- MgGe₄Se₅ [C2/m]: PBE0 theoretical band gap Eg 1.32 eV
- K2S2O5 [P21/m]: HSE06 theoretical band gap Eg 4.87 eV
- CdPb₃S₂Se₂ [R-3m]: HISS+SOC theoretical band gap Eg 0.69 eV
- AlGa₂YN₄ [Pmm2]: HISS theoretical band gap Eg 3.60 eV
- In₂Ni₃Ge [P6/mmm], -1.6% biaxial strain in the (11-20) plane: optB86b-vdW theoretical band gap Eg 0.00 eV
- 1T-PdSe₂, +1% uniaxial strain along [0001]: HSE06 theoretical band gap Eg 0.00 eV; vs measured: unstrained PdSe2 (Pbca): band gap = 0.4 eV (thermal gap)
- Pb3Sn2S3Se2 [R3m], at 0.5 GPa: HSE06 (remark: doubtful: the cells may differ in a second way, such as a distortion that only some of them made, so their differences needn't come from the stated change) theoretical band gap Eg 0.32 eV
- Al₄P₃As [P-4m2], +2% biaxial strain in the (001) plane: HSE06 theoretical band gap Eg 2.02 eV
- RbLiMg3O4 [Cm]: HISS theoretical band gap Eg 6.21 eV
- Si₅CGe₄ [R3m], -1% uniaxial strain along [0001]: PBEsol theoretical band gap Eg 0.00 eV
- CaMgO2 [Pmmn]: HSE06 theoretical band gap Eg 5.94 eV
- herzenbergite (SnS): HSE06 theoretical band gap Eg 1.38 eV; vs measured: band gap = 1.09 eV (orthorhombic, 300 K, direct)
- PdPtSi₄ [P4/mmm], at 10 GPa: HSE06 theoretical band gap Eg 0.00 eV
- SnGe [Pmma]: HSE06 theoretical band gap Eg 0.00 eV
- chalcopyrite AlAgS₂, +2.4% biaxial strain in the (110) plane: MGGAC theoretical band gap Eg 2.86 eV; vs measured: AlAgS2 (I-42d): band gap = 3.19 eV (the energy of the direct band-edge exciton, at 300 K, by thermoreflectance spectroscopy, on a single crystal)
- YAcNa₂S₄ [P2/m], at 1.5 GPa: M06-SX theoretical band gap Eg 3.60 eV
- AlGa₂Sb₃ [C222]: evGW@r2SCAN theoretical band gap Eg 1.13 eV
- LuLaO₃ [P6₃/mmc], on the lattice of LaScO3: HISS+SOC theoretical band gap Eg 5.48 eV; vs measured: unstrained LuLaO3 (perovskite, Pnma): optical gap = 5.6 eV
- K2NbRuO6 [Fm-3m]: BLYP theoretical band gap Eg 0.00 eV
- LuSb₂O₄Cl [P4/mmm], +2.4% biaxial strain in the (100) plane: r2SCAN (remark: doubtful: two programs disagree under PBEsol) theoretical band gap Eg 1.32 eV
- ZnMgSr₂ [P4/mmm]: MN15-L theoretical band gap Eg 0.00 eV
- PtRuMoTi [Ama2]: HSE06 theoretical band gap Eg 0.00 eV
- Cs2Pb2I2Cl3Br [Amm2]: HSE06 theoretical band gap Eg 2.38 eV
- Ru₂Nd₂GeSi [P4mm], at 4 GPa: HSEsol theoretical band gap Eg 0.00 eV